Al1 Br1 F1 I1 (R3m, no. 160), on the lattice of ScFBrI
functional: HSE06+D3
remark: without LO-TO splitting
highest zone-center phonon: 374 cm⁻¹

ordered HgS$_{0.2}$Se$_{0.8}$ (R3m, no. 160)
functional: PET-OMAD-S (machine-learned potential)
remark: without LO-TO splitting
highest zone-center phonon: 246 cm⁻¹

Al1 O6 Ru1 Sr2 (Fm-3m, no. 225), +1.5% biaxial strain in the (001) plane
functional: MACE-MPA-0 (machine-learned potential)
remark: not the ground state; without LO-TO splitting
highest zone-center phonon: 720 cm⁻¹

ordered Mg$_{0.25}$Zn$_{0.75}$Te (P-43m, no. 215), -3% biaxial strain in the (110) plane
functional: DFT-r2SCAN
remark: without LO-TO splitting
highest zone-center phonon: 282 cm⁻¹

BN (P-6m2), +1.5% uniaxial strain along [0001], other dimensions held
functional: r2SCAN+rVV10
remark: without LO-TO splitting
highest zone-center phonon: 1375 cm⁻¹
experimental value: unstrained BN (hexagonal, P63/mmc): highest zone-centre phonon = 1370 cm⁻¹ (Lorentz oscillator parameters from literature infrared data)

ordered Hf$_{0.5}$Ti$_{0.5}$NbC$_2$ (P2/m, no. 10)
functional: PET-OMat-S (machine-learned potential)
remark: without LO-TO splitting
highest zone-center phonon: 717 cm⁻¹

HfZn5 (Cmmm)
functional: HISS
remark: without LO-TO splitting
highest zone-center phonon: 200 cm⁻¹

Al4P2AsSb (I-4)
functional: DFT-r2SCAN
remark: without LO-TO splitting
highest zone-center phonon: 422 cm⁻¹

H1 Mg1 N1 Sr1 (R3m, no. 160)
functional: PET-OMAD-S (machine-learned potential)
remark: without LO-TO splitting
highest zone-center phonon: 787 cm⁻¹

Be1 Cd2 O3 (Imm2, no. 44), -0.8% biaxial strain in the (001) plane
functional: DFT-HSE06
remark: without LO-TO splitting
highest zone-center phonon: 770 cm⁻¹

As1 B4 N2 P1 (Pm, no. 6)
functional: DFT-r2SCAN
remark: without LO-TO splitting
highest zone-center phonon: 1003 cm⁻¹

Bi1 K2 Li4 Sb1 (Pmm2, no. 25)
functional: DFT-HSE06
remark: without LO-TO splitting
highest zone-center phonon: 393 cm⁻¹